Calculated properties

We ran HISS on SiO2 in C2, monoclinic and found that its theoretical lowest direct band-gap energy E_dir is 8.427 eV. Experimentally, SiO2 (P42/mnm) has an optical gap of 8.75 eV (single crystal, 290 K, optical absorption threshold).
We ran hybrid DFT (HSE06) on NiPtF6 in R-3, rhombohedral (+0.75% biaxial strain in the (10-10) plane) and found that its atomic volume is 12.7 Å³/atom. In experiments on unstrained NiPtF6 (R-3), the volume is 12.00 Å³/atom (diffraction).
When MgAg2SnSe3Te in Cm, monoclinic is calculated with DFT (r2SCAN), the density is 5.201 g/cm³, the avg. NN distance r_NN is 2.615 angstrom, the a-axis length is 8.649 angstrom, the unit-cell edge length b is 8.496 angstrom, the lattice parameter c is 7.612 angstrom and the lattice angle β of the conventional cell is 124.3 deg.
When La3YO in Pm-3m (at 0.5 GPa) is calculated with optB88-vdW (remark: without LO-TO splitting), the highest Γ-point phonon frequency is 220 1/cm.
When Sc2Hf2O7 in C2/m (on the lattice of In2Hf2O7) is calculated with hybrid DFT (HSE06), the theoretical band gap E_g is 6.00 eV.
We ran DFT (r2SCAN) on BaSrGa in F-43m, cubic and found that its density is 3.869 g/cm³, its avg. NN distance r_NN is 3.450 angstrom, its a-axis length is 7.968 angstrom and its avg. NN distance at the Ga site (8 neighbors) is 3.450 angstrom.
We ran DFT (r2SCAN) on RbScPH in P6_3mc, hexagonal and found that its harmonic mean of the directional hole effective masses is 1.950 m_e.
We ran PET-OMat-S (machine-learned potential) on PbSiS4 in I-4, tetragonal and found that its atomic volume is 28.8 Å³/atom.
When CaFe2Si2 in Fmmm, orthorhombic is calculated with PBEsol+SOC, the DOS within ~0.4 eV of E_F is 0.848 states/eV per atom, the largest on-site spin moment is 1.472 μB and the highest atom-resolved orbital moment m_L in absolute value is 0.044 μB.
We ran hybrid DFT (HSE06) on Sn2O3 in P2_1/c, monoclinic (-2.25% biaxial strain in the (001) plane, other dimensions held) and found that its theoretical lowest direct band-gap energy E_dir is 2.330 eV.
We ran DFT (PBEsol) on YCoH6 in R-3m and found that its elastic constant C13 is 45.38 GPa, its elastic constant C33 is 142.9 GPa, its elastic constant C44 is 48.36 GPa, its ν_H is 0.231, its longitudinal sound velocity v_l (polycrystalline) is 6.037 km s⁻¹ and its transverse wave speed c_T in a polycrystalline solid is 3.573 km s⁻¹.
We ran DFT (LDA) on NbTiS3Te in P3m1 and found that its atomic volume is 19.7 Å³/atom.
When K2NaVO8 in I-42m is calculated with DFT (PBEsol) (remark: without LO-TO splitting), the highest Γ-point phonon frequency is 953 1/cm.
We ran DFT (PBEsol) on Ag2CdGeSe2Te2 in Fmm2, orthorhombic and found that its bulk modulus B_0 is 51 GPa.
We ran CAM-B3LYP on Bi2WO6 in Aea2, orthorhombic (-1.5% uniaxial strain along [010]) and found that its theoretical lowest direct band-gap energy E_dir is 6.233 eV.
When Ni2AuIn in P4/mmm (on the lattice of Pd2AuIn) is calculated with DFT (r2SCAN), the total magnetic moment per atom is 0.00 μ_B/atom.
When ordered Ga0.4Sc0.4Al0.2N in R3m, rhombohedral (at 9 GPa) is calculated with DFT (PBEsol) (remark: without LO-TO splitting), the highest Γ-point phonon frequency is 741 1/cm.
We ran r²SCAN+SOC on ScZrP2 in R-3m and found that its formation energy from the elements is -1.64 eV/atom.
We ran G0W0+BSE on ZnAl2SiO6 in R3, rhombohedral and found that its n(589 nm) with excitonic effects is 1.804.
We ran MACE-MPA-0 (machine-learned potential) on CdZn3O4 in P-4m2 (+0.5% uniaxial strain along [001]) and found that its strain energy per atom is 0.053 meV per atom and its uniaxial stress σ (positive in tension) is 0.260 GPa.
We ran HISS on CaY3 in P4/mmm (remark: doubtful: it includes the strain energy of another functional's geometry) and found that its relative energy vs. the P-6m2 polymorph is 50.98 meV per atom.
When Bi2Te3 in R-3c is calculated with SCAN+rVV10, the atomic volume is 37.5 Å³/atom. In the lab, Bi2Te3 (R-3m) shows a volume of 33.87 Å³/atom (diffraction).
When CsF2 in I4/mmm, tetragonal (+1.8% shear strain between [110] and [001]) is calculated with hybrid DFT (HSE06), the lowest ω_opt(Γ) (< 0 if imaginary) is 105.2 1/cm.
We ran DFT (r2SCAN) on Na3H2At in I4/mmm, tetragonal (+2% biaxial strain in the (001) plane) and found that its strain energy per atom is 2.807 meV per atom and its mean in-plane stress σ_∥ (positive = tensile) is 1.010 GPa.
We ran LDA+SOC on 1T-TaTe2 in P-3m1 and found that its theoretical band gap E_g is 0.00 eV. When TaTe2 (C2/m) is measured, the band gap is 0 eV (metallic, no gap).
When AgCdI3 in C2/m is calculated with PBEsol+D3(BJ) (remark: without LO-TO splitting), the highest Γ-point phonon frequency is 170 1/cm.
When Sn4GeSe6 in C2/m, monoclinic is calculated with DFT (r2SCAN), the density is 5.779 g/cm³, the avg. NN distance r_NN is 2.827 angstrom, the a-axis length is 7.160 angstrom, the unit-cell edge length b is 12.18 angstrom, the lattice parameter c is 7.131 angstrom and the lattice angle β of the conventional cell is 109.2 deg.
We ran DFT (PBEsol) on SrPtGe3 in I4mm, tetragonal (+1.2% uniaxial strain along [001]) (remark: without LO-TO splitting) and found that its highest Γ-point phonon frequency is 228 1/cm.
We ran hybrid DFT (HSE06) on ScAu4Al in F-43m, cubic and found that its ν_H is 0.362, its longitudinal sound velocity v_l (polycrystalline) is 3.786 km s⁻¹, its transverse wave speed c_T in a polycrystalline solid is 1.760 km s⁻¹ and its θ_D from the mean sound velocity is 221.4 K.
When ordered IrSn0.5Ge0.5Se4 in P-1, triclinic is calculated with HSE06+D3(BJ) (remark: doubtful: the cell and its end members may not have kept one structure), the ΔE_mix vs. C2/m IrSnSe4 and C2/m IrGeSe4 is 6.014 meV per atom.
We ran DFT (PBEsol) on KICl in P1 and found that its atomic volume is 39.4 Å³/atom.
When NbWMo4 in Cmm2, orthorhombic is calculated with DFT (r2SCAN), the lowest ω_opt(Γ) (< 0 if imaginary) is 68.37 1/cm.